{"compound": "Bi2Te3", "space_group": "R-3c", "experiment": "Bi2Te3 (R-3m): refractive index 9.2 (single crystal, at 11000 nm, 118 K, infrared); Bi2Te3 (phase not stated): refractive index 9.2 (single crystal, in the basal plane, over 8-14 um wavelength)", "method": "r²SCAN+rVV10 shifted to the HSE06 gap", "refractive index at 589 nm (across c)": 5.09, "refractive index at 589 nm (along c)": 5.18}
{"compound": "BaSrH4", "space_group": "P4/mmm", "method": "r²SCAN shifted to the HSE06 gap", "refractive index at 589 nm (across c)": 1.88, "refractive index at 589 nm (along c)": 1.89}